First-principles data

Na2Sn2S3 (space group I213) was studied in r²SCAN+rVV10, where its G equals 10 GPa and its Young's modulus of elasticity equals 26 GPa. Li2Lu2Y4N7 (space group R-3m) was studied in DFT-r2SCAN, where its G equals 107 GPa and its Young's modulus of elasticity equals 259 GPa. Within DFT-r2SCAN, NiAs-type IrSn is found to have a G of 63 GPa and a Young's modulus of elasticity of 169 GPa. clinometaborite (metaboric acid) was studied in DFT-r2SCAN, where its G equals 23 GPa and its Young's modulus of elasticity equals 54 GPa. LiRhTiO₄ (space group Imma) was studied in DFT-r2SCAN, where its G equals 56 GPa and its Young's modulus of elasticity equals 148 GPa. Within r²SCAN+rVV10, InSnSiAs (space group R3m) is found to have a G of 35 GPa and a Young's modulus of elasticity of 87 GPa. CuAlO2 (space group I-4m2) was studied in DFT-r2SCAN, where its G equals 31 GPa and its Young's modulus of elasticity equals 86 GPa. Within DFT-r2SCAN, Al2TeO6 (space group P42/mnm) is found to have a G of 147 GPa and a Young's modulus of elasticity of 362 GPa. Bi₂TeS₂ (space group R3m) was studied in DFT-r2SCAN, where its G equals 15 GPa and its Young's modulus of elasticity equals 37 GPa. Within r²SCAN+U, FeRh₁₅O₂₄ (space group Pc) is found to have a G of 119 GPa and a Young's modulus of elasticity of 309 GPa. RbFe₃Te₃ (space group P2₁/m) was studied in DFT-r2SCAN, where its G equals 10 GPa and its Young's modulus of elasticity equals 27 GPa. Within DFT-r2SCAN, bismuth titanate (space group I-43d) is found to have a G of 31 GPa and a Young's modulus of elasticity of 75 GPa. CaAl₂SiS₆ (space group Cmce) was studied in DFT-r2SCAN, where its G equals 21 GPa and its Young's modulus of elasticity equals 52 GPa. Within DFT-r2SCAN, rocksalt tantalum nitride is found to have a G of 117 GPa and a Young's modulus of elasticity of 316 GPa. Experimentally, TaN (ε, P-62m) has a Young's modulus of 575.65 GPa (293 K). Within r²SCAN+rVV10, ordered Cd₀.₅Zn₀.₅Se (space group P-4m2) is found to have a G of 20 GPa and a Young's modulus of elasticity of 55 GPa. Within DFT-r2SCAN, monoclinic lutetia is found to have a G of 77 GPa and a Young's modulus of elasticity of 202 GPa. Experiment gives Lu2O3 (Ia-3) a Young's modulus of 204 GPa (powder, sonic resonance). Experiment gives Lu2O3 (Mn2O3 type, Ia-3) a shear modulus of 69.31 GPa (polycrystal, 293 K, 96% dense, resonance). ordered Zr₀.₇₅Ti₀.₂₅O₂ (space group P2₁) was studied in r²SCAN+rVV10, where its G equals 85 GPa and its Young's modulus of elasticity equals 210 GPa. Na₂MgNbS₂F₃ (space group P-6m2) was studied in DFT-r2SCAN, where its G equals 42 GPa and its Young's modulus of elasticity equals 106 GPa. GeIrSe (space group P21/c) was studied in r²SCAN+rVV10, where its G equals 92 GPa and its Young's modulus of elasticity equals 229 GPa. Within DFT-r2SCAN, TiNb₄WSn₂ (space group P-4m2) is found to have a G of 29 GPa and a Young's modulus of elasticity of 83 GPa. Within r²SCAN+D4, Bi2As2O5S (space group P-1) is found to have a G of 22 GPa and a Young's modulus of elasticity of 55 GPa. Within DFT-r2SCAN, scandium(III) selenide (space group R-3c) is found to have a G of 33 GPa and a Young's modulus of elasticity of 87 GPa. LiMnIr6 (space group Pmmm) was studied in DFT-r2SCAN, where its G equals 144 GPa and its Young's modulus of elasticity equals 368 GPa. Within DFT-r2SCAN, Cd₄In₆Sb₁₂Te (space group I-43m) is found to have a G of 17 GPa and a Young's modulus of elasticity of 44 GPa.